DFT results

- delafossite CuAlO2 (R-3m): r²SCAN V/N 10 Å³ per atom [measured: volume = 10.04 Å³/atom (diffraction)]
- SnPd2Se3 (P-3, #147), neutral Pd self-interstitial, periodic cell with 36 atoms: rev-vdW-DF2 DOS within ~0.4 eV of E_F 0.520 states/eV per atom
- BaIr (P63/mmc), neutral C interstitial, 32-atom cell, Ba-rich: PET-OMat-S (machine-learned potential) formation energy 1.5 eV
- MoW2TaS8 (P1, #1): optPBE-vdW DOS within ~0.4 eV of E_F 0.263 states/eV per atom